Calculated properties

Task: estimate the HSE06 hybrid DFT result for ScInN2 (space group P4/mmm) (under an applied pressure of 12 GPa).
Answer: calculated min. direct gap 2.210 eV

Experiment gives unstrained AlSb (F-43m) a smallest direct gap of 2.22 eV.
Q: What does PBE0 give for AlSb (+1.5% (001) biaxial strain)?
A: The calculated min. direct gap is 2.819 eV.

Q: What does HSE06@PBE give for matlockite-type BaFCl (space group P4/nmm) (at 6 GPa)?
A: The calculated min. direct gap is 6.609 eV.

Experiment gives AlH3 (R-3c) at ambient pressure an optical gap of 3.72 eV (powder, UV-vis diffuse reflectance absorption edge).
Task: estimate the LDA (VWN) result for AlH3 (space group R-3c) (at 10 GPa).
Answer: calculated min. direct gap 3.096 eV

Task: estimate the GW (G₀W₀@PBE) result for rock-salt CsF (under an applied pressure of 2 GPa).
Answer: calculated min. direct gap 8.469 eV

Task: estimate the PBE0 result for InAl3P2As2 (space group P-4m2).
Answer: calculated min. direct gap 2.741 eV

Experiment gives unstrained CdSe (zincblende, F-43m) a band gap of 1.7 eV (300 K).
Q: What does PBEsol+D3(BJ) give for zinc-blende CdSe (space group F-43m) (+2.4% (111) biaxial strain)?
A: The calculated min. direct gap is 0.312 eV.

When unstrained ScCuO2 (3-layer polytype, R-3m) is measured, the optical gap is 3.88 eV (powder, UV-vis absorption spectra).
Q: What does HSE03 give for delafossite ScCuO2 (space group R-3m) (+3% (10-10) biaxial strain)?
A: The calculated min. direct gap is 3.402 eV.

In the lab, CeO2 (Fm-3m) shows a smallest direct gap of 3.27 eV (cubic fluorite, powder, UV-vis absorption).
Task: estimate the DFT-LDA result for ceria (CeO2) (space group Fm-3m).
Answer: calculated min. direct gap 2.075 eV

In experiments on AlAs (zincblende, F-43m) at ambient pressure, the smallest direct gap is 3.02 eV (300 K, earlier measurement quoted from literature).
Task: estimate the DFT (PBEsol) result for zinc-blende AlAs (space group F-43m) (at 2 GPa).
Answer: calculated min. direct gap 2.073 eV

In the lab, MgGeN2 (Pna21) shows a band gap of 4.28 eV (film, optical transmittance).
Q: What does GW (G₀W₀@PBEsol) give for MgGeN2 (space group P3m1)?
A: The calculated min. direct gap is 1.304 eV.

Q: What does HSE06@PBE give for KSnAs (space group P63mc)?
A: The calculated min. direct gap is 0.836 eV.

Task: estimate the DFT-LDA result for B2NP (space group P-4m2) (uniaxial strain ∥ [001]: +1%).
Answer: calculated min. direct gap 0.467 eV

Q: What does HSE06 hybrid DFT give for K2Te (space group Fm-3m) (+2% (001) biaxial strain)?
A: The calculated min. direct gap is 2.866 eV.

Experimentally, ZrNiSn (F-43m) has a smallest direct gap of 1.0 eV (half-Heusler, single crystal, optical reflectivity with Kramers-Kronig analysis).
Task: estimate the GW (G₀W₀@LDA) result for ZrNiSn half-Heusler.
Answer: calculated min. direct gap 1.373 eV

Experimentally, La2O3 (C-form, Ia-3) has an optical gap of 5.6 eV (film, onset of strong absorption, UV absorption edge).
Task: estimate the SCAN result for hexagonal La2O3 (space group P-3m1) (uniaxial strain ∥ [11-20]: -0.5%).
Answer: calculated min. direct gap 4.350 eV

When unstrained BeSe (zincblende, F-43m) is measured, the smallest direct gap is 5.5 eV (direct gap at zone centre).
Task: estimate the GW (G₀W₀@PBE) result for zinc-blende BeSe ((001) biaxial strain, ε_∥ = -2.25%, ε_⊥ = 0).
Answer: calculated min. direct gap 6.055 eV

Task: estimate the DFT (PBEsol) result for InScAl2N4 (space group R-3m).
Answer: calculated min. direct gap 2.303 eV

Task: estimate the WC result for chalcopyrite GaAlAs2.
Answer: calculated min. direct gap 1.177 eV

In the lab, LiZnN (F-43m) shows a band gap of 1.98 eV (photoacoustic spectroscopy).
Task: estimate the HSE06 hybrid DFT result for half-Heusler LiZnN.
Answer: calculated min. direct gap 1.933 eV

Measurements on GaP (F-43m) at ambient pressure find a smallest direct gap of 2.9 eV (0 K).
Q: What does GW (G₀W₀@PBE) give for GaP (under an applied pressure of 1 GPa)?
A: The calculated min. direct gap is 2.773 eV.

In the lab, unstrained ZnSe (wurtzite, P63mc) shows a band gap of 2.8 eV (0 K, direct).
Task: estimate the PW91 result for ZnSe (space group F-43m) (on the lattice of ZnS).
Answer: calculated min. direct gap 1.803 eV

As measured, unstrained CdCl2 (R-3m) has a band gap of 6.4 eV (single crystal, near-normal-incidence reflectance).
Task: estimate the HSE06@PBE result for CdCl2 (space group R-3m) (+1.2% biaxial strain in the (0001) plane).
Answer: calculated min. direct gap 4.816 eV

Task: estimate the B3LYP result for Sn2GeSi (space group P-4m2) (uniaxial strain ∥ [001]: +3%).
Answer: calculated min. direct gap 0.825 eV

As measured, BN (hexagonal (layered), P63/mmc) has a smallest direct gap of 6.42 eV (film, 300 K, photocurrent excitation spectroscopy).
Q: What does GW (G₀W₀@PBE) give for BN (space group P-6m2) (-1.5% biaxial strain in the (0001) plane)?
A: The calculated min. direct gap is 6.273 eV.

Q: What does DFT (PBEsol) give for Li2O (space group Fm-3m) (+2.4% biaxial strain in the (111) plane)?
A: The calculated min. direct gap is 4.994 eV.

Q: What does PBE+D3(BJ) give for T2-MgAl2C2 (space group P-3m1)?
A: The calculated min. direct gap is 2.998 eV.

In the lab, GeO2 (P42/mnm) shows a band gap of 4.68 eV (rutile, 10 K, optical absorption).
Task: estimate the WC+SOC result for rutile GeO2 (space group P4_2/mnm) (relaxed from the Pnnm structure).
Answer: calculated min. direct gap 1.528 eV

When unstrained CaF2 (Fm-3m) is measured, the smallest direct gap is 12.1 eV (far-UV reflectance).
Task: estimate the GW (G₀W₀@PBE) result for CaF2 (space group Fm-3m) ((001) biaxial strain, ε_∥ = -1.5%, ε_⊥ = 0).
Answer: calculated min. direct gap 11.04 eV

Q: What does HSE06 hybrid DFT give for ScAlN2 (space group P3m1)?
A: The calculated min. direct gap is 4.612 eV.

Q: What does PBE0@PBE give for AlBN2 (space group R3m) (+1% strain along the [0001] axis, no transverse cell relaxation)?
A: The calculated min. direct gap is 5.982 eV.

As measured, unstrained SrSe (NaCl type, Fm-3m) has a smallest direct gap of 4.47 eV (single crystal, 2 K, direct gap at X point).
Q: What does DFT-LDA give for NaCl-type SrSe (-3% (001) biaxial strain)?
A: The calculated min. direct gap is 2.403 eV.